Calculated properties

Experiment gives unstrained PtS (P42/mmc) a = 3.47, c = 6.11 Å (X-ray powder diffraction). Experiment gives unstrained PtS (cooperite, P42/mmc) a density of 10.26 g/cm³. cooperite (PtS) (-1.6% (110) biaxial strain) was studied in HSE, where its a equals 3.526 angstrom, its c equals 5.961 angstrom, its crystallographic density D_x equals 10.19 g/cm³, its average nearest-neighbor distance equals 2.309 angstrom, its shortest Pt–X distance (X in the first shell) equals 2.309 angstrom and its maximum first-shell bond length around platinum equals 2.309 angstrom.
As measured, AgGaS2 (chalcopyrite, I-42d) has a density of 4.72 g/cm³ (X-ray). Within r²SCAN, AgGaS₂ in C2/m, monoclinic is found to have an a of 6.211 angstrom, a unit-cell edge length b of 3.586 angstrom, a c of 7.611 angstrom, a crystallographic density D_x of 4.921 g/cm³, an average nearest-neighbor distance of 2.377 angstrom and an average distance between Ga and its 6 nearest neighbours of 2.449 angstrom.
CuYO₂ in C2/m, monoclinic was studied in HSE, where its a equals 3.523 angstrom, its c equals 17.12 angstrom, its crystallographic density D_x equals 4.995 g/cm³, its average nearest-neighbor distance equals 1.939 angstrom and its average distance between Y and its 6 nearest neighbours equals 2.279 angstrom.
Within r²SCAN, LiCu₃ in Pm-3m, cubic is found to have an a of 3.586 angstrom, a crystallographic density D_x of 7.117 g/cm³, an average nearest-neighbor distance of 2.535 angstrom, a shortest Cu–X distance (X in the first shell) of 2.535 angstrom and a maximum first-shell bond length around copper of 2.535 angstrom.
InGa2N2As in P3m1 was studied in r²SCAN, where its a equals 3.567 angstrom, its c equals 8.847 angstrom, its crystallographic density D_x equals 6.083 g/cm³, its average nearest-neighbor distance equals 2.041 angstrom, its shortest As–X distance (X in the first shell) equals 2.335 angstrom and its maximum first-shell bond length around arsenic equals 2.626 angstrom.
Within r²SCAN, ordered Si₀.₅Ge₀.₅ in P-6m2, hexagonal (+0.5% (0001) biaxial strain) is found to have an a of 3.925 angstrom, a c of 6.444 angstrom, a crystallographic density D_x of 3.890 g/cm³, an average nearest-neighbor distance of 2.385 angstrom, a shortest Ge–X distance (X in the first shell) of 2.405 angstrom and a maximum first-shell bond length around germanium of 2.469 angstrom.
Within r²SCAN, ordered CdS₀.₄Se₀.₆ in R3m, rhombohedral is found to have an a of 4.263 angstrom, a c of 52.27 angstrom, a crystallographic density D_x of 5.227 g/cm³ and an average nearest-neighbor distance of 2.595 angstrom.
Within r²SCAN, Cs₂ZnF₅ in P4/mmm, tetragonal (-2% (001) biaxial strain) is found to have an a of 6.298 angstrom, a c of 4.197 angstrom, a crystallographic density D_x of 4.251 g/cm³, an average nearest-neighbor distance of 2.210 angstrom, a shortest Cs–X distance (X in the first shell) of 3.079 angstrom and a maximum first-shell bond length around cesium of 3.149 angstrom.